Simulation summary

| compound | symmetry | system | theory | remark | result | measured |
|---|---|---|---|---|---|---|
| InGa3AsBi3 | R3m, rhombohedral | - | HSE12 | - | calculated VBM–CBM gap 0.00 eV | - |
| TiMo5 | P4/mmm | - | rSCAN | - | electronic DOS in a window of about ±0.2 eV centered on the Fermi energy 0.515 states/eV per atom | - |
| TiPt2S5Se | P3m1 | - | rVV10 | without LO-TO splitting | highest optical phonon frequency at Γ 324 1/cm | - |
| CdHg6Te7 | R3m, rhombohedral | - | PET-MAD-S 1.6 (machine-learned potential) | - | E_f -0.26 eV/atom | - |
| Au8OF6 | R-3, rhombohedral | - | HSE06 | without LO-TO splitting | highest optical phonon frequency at Γ 469 1/cm | - |
| BaMgPd2Zn2 | P-3m1, trigonal | +0.5% (11-20) biaxial strain | HSE06 | - | electronic DOS in a window of about ±0.2 eV centered on the Fermi energy 0.338 states/eV per atom; ΔE vs. the undeformed cell 0.227 meV/atom; avg. in-plane stress (+ = tension) 0.373 GPa | - |
| TiMoSSe3 | P3m1, trigonal | - | LDA | - | volume 19.2 Å³ per atom | - |
| SrLaLiSSe2 | Cmcm, orthorhombic | - | r2SCAN+D3(BJ)-ATM | - | E_f -2.17 eV/atom | - |
| LiCdInSe3 | Cm, monoclinic | - | r2SCAN+D4 | - | electron band mass 0.18 m₀ | - |
| AgSO4 | P-1 | +3% biaxial strain in the (010) plane, other dimensions held | r²SCAN | without LO-TO splitting | highest optical phonon frequency at Γ 1106 1/cm | unstrained AgSO4 (beta, monoclinic CuSO4-related, P21/c): highest zone-centre phonon 1184 cm⁻¹ (powder, Raman spectroscopy) |
| BaZnGa2Al | I-4m2 | - | PBEsol | - | volume 21.4 Å³ per atom | - |
| TiTaWAl | F-43m, cubic | - | PBEsol+DMFT | - | largest lasting magnetic moment of any d shell in the paramagnetic regime 0.085 μB; max. instantaneous d moment 1.591 μB; quasiparticle mass renormalization 1.042 | - |